DFT results

Experiment gives CuInSe2 (I-42d) an ionisation energy of 5.65 eV (single crystal, (011) face, photoelectron spectroscopy). the chalcopyrite copper indium diselenide (110) surface (I-42d, No. 122) (6.2 Å thick film) was studied in DFT (PBE), where its ionization energy equals 5.15 eV.
Within DFT (PBE), the (10-10) surface of TaN (P-62m) (12.1 Å film) is found to have a surface energy of 2.68 J/m2.
SnPbBr4 (C2/m, No. 12) was studied in rev-vdW-DF2, where its mean electron effective mass equals 0.42 m_e.
Within DFT (r2SCAN), CaCdSn2O6 (R3) is found to have a formation energy of -2.10 eV/atom.